DFT results

crystal  symmetry  system  experiment  theory  remark  result
Ag$_{4}$Cu$_{3}$Ni$_{2}$  C2/m, #12  -  -  r2SCAN  -  mean nearest-neighbour (NN) distance of copper for a coordination number of 8 2.480 Å; mean nearest-neighbour (NN) distance of nickel for a coordination number of 8 2.564 Å
BaMg$_{2}$AuZn  I4mm, #107  neutral Mg-site vacancy (V$_{Mg}$), 25-atom host supercell  -  r2SCAN  -  mean outward NN displacement Δr around the defect 0.073 Å; largest displacement magnitude among host-lattice atoms 0.165 Å
ScPt$_{2}$Zn$_{3}$  P6/mmm, #191  substitutional Ta impurity at the Sc site (Ta$_{Sc}$), 1/6 substitution  -  r2SCAN  -  energy of substitution 2.17 eV
In2SSeTe  -  neutral Se-on-Te antisite in a sheet, 35-atom cell, from the pure elements  -  r2SCAN  -  ΔE$_{f}$ -0.70 eV
Si$_{7}$Ge$_{3}$Sn$_{4}$  P1, #1  neutral Sn antisite on the Ge site (Sn$_{Ge}$) (next to 4 Sn), 28-atom host supercell  -  r2SCAN  -  mean outward NN displacement Δr around the defect 0.132 Å; largest displacement magnitude among host-lattice atoms 0.176 Å
CaBiO$_{2}$I  I4mm, #107  substitutional In impurity at the Ca site (In$_{Ca}$), 1/5 substitution  -  MS2  -  M$_{tot}$ per cell 1 μ_B; maximum local spin moment 0.390 μ_B
Fe$_{7}$Co  Pmmm, #47  neutral Co-site vacancy (V$_{Co}$), 32-atom supercell, Co-rich conditions  -  r²SCAN+rVV10  doubtful: it includes the strain energy of another functional's geometry  ΔE$_{f}$ 2.66 eV
Ti3Ir2Pt  P4/mmm  -  -  PBEsol  -  C33 361.1 GPa; C44 87.10 GPa; Poisson's ratio (Hill) 0.338; longitudinal wave velocity of the polycrystalline aggregate 5.080 km s⁻¹; transverse elastic wave velocity in the polycrystal 2.513 km s⁻¹; Θ$_{D}$ (elastic) 342.3 K
Ti$_{4}$FeNi  Cmmm, #65  (010) surface plane, slab thickness = 14.3 Å  -  PBEsol  -  γ$_{surf}$ 2.25 J/m^2
La$_{2}$YRh$_{4}$Sb$_{3}$  P$\bar{4}$m2, #115  neutral O interstitial (O$_{i}$), pure-element reservoirs, 30-atom supercell  -  PBEsol  -  ΔE$_{f}$ -3.79 eV
TaNb$_{3}$S$_{8}$  Imm2, #44  -  -  rev-vdW-DF2  -  density of states within about 0.4 eV of the Fermi energy 0.692 states/eV per atom; mixing energy relative to TaS$_{2}$ and NbS$_{2}$ in the P63/mmc structure -0.866 meV atom⁻¹
V6PtIn  Pm-3  neutral Pt-on-In antisite, 32-atom cell  -  r²SCAN+rVV10  -  density of states within about 0.4 eV of the Fermi energy 1.132 states/eV per atom
Sc$_{2}$SeS  P6$_{3}$/mmc, #194  neutral S-site vacancy (V$_{S}$), pure-element reservoirs, 32-atom supercell  -  HSE06  doubtful: it includes the strain energy of another functional's geometry  ΔE$_{f}$ 4.71 eV
SnGe$_{7}$C$_{2}$  I$\bar{4}$m2, #119  (100) surface plane, slab thickness = 7.4 Å  -  HISS  -  calculated band gap 0.00 eV
Zr4NiS8  C2/m  neutral C interstitial, 26-atom cell  -  HSE06  -  density of states within about 0.4 eV of the Fermi energy 0.285 states/eV per atom
NbIr$_{2}$Cu  I4/mmm, #139  -  -  HSE06  -  calculated band gap 0.00 eV
Al$_{3}$B$_{2}$N$_{5}$  R3m, #160  -  -  r2SCAN  -  unit-cell edge length a 2.907 Å; cell parameter along the c axis 35.51 Å
LaCuNiGe$_{2}$  I$\bar{4}$m2, #119  -  -  r2SCAN  -  unit-cell edge length a 4.205 Å; cell parameter along the c axis 9.978 Å; mass density 7.651 g/cm3; average nearest-neighbor distance 2.582 Å; smallest interatomic separation 2.416 Å
CoNiW$_{2}$P$_{4}$  P$\bar{3}$m1, #164  -  -  PBEsol  without LO-TO splitting  top zone-centre optical mode 401 cm^-1
MgTi$_{3}$C  Pm$\bar{3}$m, #221  substitutional Sn impurity at the Mg site (Sn$_{Mg}$), 1/8 substitution  -  PBEsol  -  density of states within about 0.4 eV of the Fermi energy 0.635 states/eV per atom
Mg$_{2}$Cd$_{3}$Te$_{5}$  I$\bar{4}$m2, #119  (100) surface plane, slab thickness = 4.6 Å  Cd0.6Mg0.4Te (alloy, F-43m): band gap = 2.35 eV (film, 5 K)  PBEsol+D3(BJ)  -  calculated direct band gap 2.465 eV
Ti$_{3}$TaCoAl$_{5}$  P4mm, #99  -  -  PET-OMat-S (machine-learned potential)  -  C44 114.4 GPa; Poisson's ratio (Hill) 0.251; longitudinal wave velocity of the polycrystalline aggregate 6.336 km s⁻¹; transverse elastic wave velocity in the polycrystal 3.654 km s⁻¹; Θ$_{D}$ (elastic) 485.3 K
NiAs-type AlAs  P6$_{3}$/mmc, #194  substitutional Zn impurity at the Al site (Zn$_{Al}$), 1/18 substitution  -  r2SCAN  -  unit-cell edge length a 3.759 Å; cell parameter along the c axis 5.919 Å; mean distance between the dopant and its 6 nearest neighbours 2.648 Å; volume change per atom 0.148 %
AgCu  P2$_{1}$/m, #11  (001) surface plane, slab thickness = 17.9 Å  -  r2SCAN  -  γ$_{surf}$ 1.19 J/m^2